FePd (space group No. 221) by vdW-DF-cx (remark: not the ground state) → density of states within about 0.2 eV of the Fermi energy 1.479 states/eV per atom, mean carrier speed at the Fermi energy 2.770 10⁵ m/s, spin polarization near the Fermi level -84.68 %, c11 126.7 GPa, c12 204.1 GPa, c44 80.47 GPa
C₈H₄As₂ (space group No. 14) by rVV10 → V/N 14.7 Å³/atom
B2Al2NP3 (space group P3m1) by HSE06 hybrid DFT → theoretical smallest valence-to-conduction band gap at the same k-point 0.482 eV
Pt₆PbAl (space group No. 123) by HSEsol → density of states within about 0.2 eV of the Fermi energy 0.350 states/eV per atom
ordered Hg₀.₆Zn₀.₄S (space group No. 119) by HSE06 hybrid DFT → theoretical smallest valence-to-conduction band gap at the same k-point 1.275 eV
Ag₂Al (space group No. 65), -1% axial strain in the [010] direction by rMS-RPBEl → density of states within about 0.2 eV of the Fermi energy 0.256 states/eV per atom
C₁₄H₈ClNO₂ (space group No. 19), at a pressure of 4.5 GPa by HSE06+D3(BJ) (remark: doubtful: the cell isn't fully relaxed) → theoretical smallest valence-to-conduction band gap at the same k-point 2.614 eV
Ag₄Hg₂SiGeSe₄Te₄ (space group No. 5) by HSE06 hybrid DFT → a 8.893 angstrom, lattice parameter b 11.88 angstrom, lattice constant c 8.864 angstrom, density 6.240 g/cm^3, average nearest-neighbour interatomic distance 2.534 angstrom, conventional unit-cell parameter β 91.20 °
Pb₃STe₂ (space group No. 156) by MACE-MPA-0 (machine-learned potential) → E_form -0.33 eV atom⁻¹
MgNi₂Al (space group No. 123) by DFT-LDA → V/N 12.2 Å³/atom
Ta₃W₃Mo₂ (space group No. 71), +1.2% axial strain in the [001] direction by GGA-PBEsol → density of states within about 0.2 eV of the Fermi energy 0.471 states/eV per atom, strain-induced change in total energy 2.189 meV per atom, tension-positive uniaxial stress 3.579 GPa
Sc₄AsSe₃ (space group No. 139) by HSE06 hybrid DFT → bulk modulus B 89 GPa
Ba2CaNAs (space group P4/mmm), on the lattice of Sr2CaNAs by DFT-LDA → density of states within about 0.2 eV of the Fermi energy 0.234 states/eV per atom
La₄Ga₃Sn (space group No. 25) by GGA-PBEsol → V/N 27.9 Å³/atom
SmAu₂Ge₂ (space group No. 139) by r2SCAN meta-GGA → theoretical bandgap 0.00 eV
Mn₂GeCl₆ (space group No. 162) by rev-vdW-DF2 (remark: doubtful) → effective mass of electrons 4.74 mₑ
Zn₃Hg₂S₄Te (space group No. 44), (001)-plane biaxial strain: +0.8% by optB88-vdW → density of states within about 0.2 eV of the Fermi energy 0.029 states/eV per atom
C₈H₁₄O₆Te₂ (space group No. 2) by rVV10 (remark: without LO-TO splitting) → ω_max(Γ) 3063 1/cm
Ni₂CuAl (space group No. 59), lattice fixed to that of Ni₂CuSn by r2SCAN meta-GGA → theoretical bandgap 0.00 eV
Al2AgCu4 (space group R3m) by GGA-PBEsol → V/N 13.3 Å³/atom
YSb₂O₄Cl (space group No. 123) by r2SCAN meta-GGA → orientationally averaged effective hole mass (harmonic average) 0.797 mₑ, arithmetic mean of the Voigt and Reuss shear moduli 46.09 GPa, VRH-averaged elastic modulus E 117.0 GPa, c11 195.5 GPa, c12 107.1 GPa
Heusler Co₂MnGa, +3.6% equibiaxial strain in (001), other strain components zero by GGA-PBEsol → average nearest-neighbour interatomic distance 2.499 angstrom, minimum first-shell distance around Mn 2.499 angstrom, maximum distance from Mn to its first-shell neighbors 2.499 angstrom
Mg3CdHgSeTe4 (space group Cm) by MACE-MPA-0 (machine-learned potential) → V/N 34.2 Å³/atom
MgHfZn (space group No. 129) by PET-OMat-S (machine-learned potential) → bulk modulus B 67 GPa
Pt₅Cu (space group No. 189) by GGA-PBEsol → reflectance (589 nm) 69.12 %, index of refraction at 589 nm 2.256, k at 589 nm 4.315, index of refraction at 193 nm 1.543, k at 193 nm 1.273
Ag₂Ni (space group No. 164) by SOGGA11 → bulk modulus B 101 GPa
ordered In₀.₆₂₅Ga₀.₃₇₅Se (space group No. 156), +2% [112̄0] uniaxial strain, lateral dimensions fixed by rev-vdW-DF2 → strain-induced change in total energy 2.210 meV per atom, tension-positive uniaxial stress 1.292 GPa
ordered Sn₁.₅Ge₁.₅Cl₈ (space group No. 1), +4.5% axial strain in the [100] direction by rVV10 (remark: doubtful) → effective mass of electrons 2.59 mₑ
Cd₂Hg₂Se₃S (space group No. 6), lattice fixed to that of Mg₂Hg₂Se₃S by GGA-PBEsol → reflectance (589 nm) 28.21 %, index of refraction at 589 nm 3.085, k at 589 nm 0.710, index of refraction at 193 nm 2.168, k at 193 nm 1.561
Ge2H6O2S (space group Cmcm) by HSE06+D3 → maximum distance from Ge to its first-shell neighbors 1.518 angstrom
Ag₂Se (space group No. 63) by B1WC → theoretical smallest valence-to-conduction band gap at the same k-point 1.512 eV; vs expt.: Ag2Se (P212121): band gap = 0.2 eV (polycrystal)
PtAlIn (space group No. 129), +2.25% axial strain in the [100] direction by DFT-LDA → density of states within about 0.2 eV of the Fermi energy 0.391 states/eV per atom